We ran r2SCAN on Ta$_3$N$_4$ [No. 221] and found that its least plasma energy over polarisations is 7.78 eV, its share of sunlight that a flat surface absorbs is 31 %, its plasmonic quality −ε1/ε2 at 633 nm is 1.54 and its reflectance at 633 nm is 62 %. When CoNi3P12 [R-3] is calculated with r2SCAN, from the optical spectrum, the plasma energy of the free electrons is 2.72 eV. When G-type La$_2$Si$_2$O$_7$ is calculated with r2SCAN, the volume is 14.3 Å³/atom. Measurements on La2Si2O7 (P-1) find a volume of 13.17 Å³/atom (diffraction). We ran r2SCAN+D4 on Zr$_2$PNI$_2$ [No. 11] and found that its density is 4.75 g/cm³ and its energy above competing phases is 100 meV/atom. We ran r2SCAN+rVV10 on CsSbTe [No. 11] and found that its energy of formation is -0.68 eV/atom. We ran r2SCAN on PdHg [Pm-3m] and found that its volume is 17.5 Å³/atom. In the lab, PdHg (P4/mmm) shows a volume of 16.91 Å³/atom (diffraction). We ran r2SCAN+rVV10 on LiAlF4 [Cmmm] and found that its net moment is 0.00 μB/atom. We ran r2SCAN on TiMo$_2$C$_2$ [No. 164] and found that its net moment is 0.00 μB/atom. When Al$_4$CO$_4$ [No. 82] is calculated with HSE06, the theoretical least direct gap is 4.94 eV. We ran G0W0 with spin-orbit coupling on SbO2(OH) [Fdd2] and found that its theoretical band gap is 4.20 eV. When Ca$_2$Rh$_3$P [No. 166] is calculated with anisotropic Eliashberg theory in PBEsol, the superconducting temperature by anisotropic Eliashberg theory is 2.0 K. We ran r2SCAN on Li3WO3N [P63mc] and found that its density is 4.99 g/cm³ and its cohesive energy is 5.24 eV/atom. We ran r2SCAN on sodium hexafluorobismuthate [No. 148] and found that its change of the mean refractive index with pressure is 41.12 10⁻³ per GPa, its largest stress-optic coefficient is 12.13 per TPa and its largest acousto-optic figure of merit for longitudinal sound is 30 10⁻¹⁵ s³/kg. When α-NaTiO(PO$_4$) is calculated with r2SCAN+rVV10, the net moment is 0.00 μB/atom. When RbAu$_3$Se$_2$ [No. 164] is calculated with r2SCAN, the energy of formation is -0.50 eV/atom. We ran r2SCAN on demicheleite-(Br) (BiSBr) and found that its density-of-states mass of the electrons is 1.37 mₑ, its electron mass in the lightest direction is 0.28 mₑ, its electron mass in the heaviest direction is 1.21 mₑ, its electrons' distance to the next band at their edge is 0.35 eV, its density-of-states mass of the holes is 2.43 mₑ and its hole mass in the lightest direction is 0.97 mₑ. We ran r2SCAN, of the electrons alone, at long wavelengths on Cs$_2$Pb$_2$Si$_4$O$_{11}$ [No. 5] and found that its refractive index is 1.685 and its birefringence is 0.061. We ran r2SCAN on ThGeTe$_4$ [No. 36] and found that its least direct gap in r2SCAN, from whose bands the model starts is 0.87 eV. When Y$_3$Si$_2$C$_2$ [No. 65] is calculated with r2SCAN+rVV10, the mean absorption of a small sphere in water from 700 to 1350 nm is 6.8 μm² per μm³ and the mean absorption of a small sphere in water from 400 to 700 nm is 17.2 μm² per μm³. We ran r2SCAN on Fe$_2$Al [No. 139] and found that its largest atomic moment is 2.61 μB, its magnetisation is 1.54 T, its size of the spin polarisation at Fermi level is 20 % and its lead of parallel spins over the best other order is 74 meV per magnetic atom. When ZrRhSb [No. 216] is calculated with r2SCAN, the net moment is 0.00 μB/atom. We ran r2SCAN+rVV10 on LiIr$_2$Zn$_2$ [No. 166] and found that its density is 12.77 g/cm³, its energy above competing phases is 189 meV/atom, its cohesive energy is 4.13 eV/atom and its states at Fermi level is 0.60 per eV per atom. When CsCu$_2$S$_2$ [No. 139] (element: Cu) is calculated with r2SCAN, harmonic, the lowest optical phonon at Γ (negative if imaginary) by r2SCAN is 67 cm⁻¹, the highest phonon at Γ without the LO shift by r2SCAN is 291 cm⁻¹, the lowest phonon among the waves that double the cell (negative if imaginary) by r2SCAN is 45 cm⁻¹, the most imaginary phonon (negative, or 0 if there is none) by r2SCAN is 0 cm⁻¹, the top of the phonon spectrum by r2SCAN is 291 cm⁻¹ and the mean phonon frequency by r2SCAN is 149 cm⁻¹. We ran r2SCAN+rVV10 on YCoC [No. 131] and found that its width of the hyperbolic range of photon energy is 0.00 eV, its chroma C* is 3, its lightness L* is 75, its redness a* is 2, its yellowness b* is 3 and its least plasma energy over polarisations is 2.04 eV. When KLaGeS$_4$ [No. 4] is calculated with at 0 K, r2SCAN, the largest clamped Pockels coefficient r is 2.27 pm/V, the clamped n³r in the best direction is 22.8 pm/V and the largest clamped n³r over the permittivity along the field is 1.78 pm/V. We ran r2SCAN+rVV10 on hexagonal Rb3Bi [P63/mmc] and found that its volume is 50.3 Å³/atom. We ran r2SCAN on Pa$_3$Sb$_4$ [No. 220] (remark: the magnetic order is undecided) and found that its net moment is 0.43 μB/atom. We ran r2SCAN on Ca2InN [Cmcm] and found that its root-mean-square Fermi velocity is 4.70 10⁵ m/s and its ratio of the highest to the lowest plasma frequency is 7.33. We ran r2SCAN+rVV10 with independent particles and HSE06's gap, at long wavelengths on SiS4 [I41/amd] (gap: HSE06, wavelength: 589, thickness: 500) and found that its long-wave refractive index by independent particles is 2.14 and its long-wave birefringence by independent particles is 0.025. When Y$_4$PdAg$_3$ [No. 229] is calculated with r2SCAN, the share of sunlight that a flat surface absorbs is 38 %, the plasmonic quality −ε1/ε2 at 633 nm is 0.31, the reflectance at 633 nm is 45 %, the transmittance of daylight through a film 10 nm thick is 50 %, the contrast of the reflectance between polarisations at 633 nm is 0 points and the ratio of the second-greatest to the greatest of the three principal plasma energies is 1. When HgBr$_2$ [No. 36] is calculated with optB86b-vdW, the volume is 31.9 Å³/atom. When it is measured, the volume is 32.73 Å³/atom (diffraction). When CsNaO$_2$ [No. 194] is calculated with r2SCAN, the volume is 18.8 Å³/atom.